Compound  Symmetry  experiment  Theory  Remark  Formation energy per atom [eV per atom]
ordered AlP₀.₈Sb₀.₂  I4̄, tetragonal  -  PBE  doubtful: it includes the strain energy of another functional's geometry  -0.51
KLaSn₂Te₆  P4/mmm, tetragonal  -  revPBE  doubtful: it includes the strain energy of another functional's geometry  -0.53
GaInNSb  Cm, monoclinic  -  PET-MAD-S 1.6 (machine-learned potential)  doubtful: it includes the strain energy of another functional's geometry  -0.02
spinel trisilicon tetranitride  -  formation enthalpy -776 kJ/mol, or -1.149 eV/atom (powder, oxide melt drop solution calorimetry)  PBE  doubtful: it includes the strain energy of another functional's geometry  -0.85
Cd₆S₃Se₂Te  Cm, monoclinic  -  PBE  doubtful: it includes the strain energy of another functional's geometry  -0.59
Co₅CuS₈  F4̄3m, cubic  -  PBE  doubtful: it includes the strain energy of another functional's geometry  -0.42
NiO₄SbTl  R3̄, rhombohedral  -  PBE+U  -  -1.44
MgPb₂S₂Se  Immm, orthorhombic  -  revPBE  -  -0.72
HfNi₂Sb₂Sr  R3m, rhombohedral  -  PBEsol  doubtful: it includes the strain energy of another functional's geometry  -0.65
SnGe  P63mc  -  revTPSS  doubtful: it includes the strain energy of another functional's geometry  0.04
MoO₆Pb₂Ti  Fm3̄m, cubic  -  PBE  -  -1.88
Er₄Ga₁₂Ni  Im3̄m, cubic  -  PBE  -  -0.55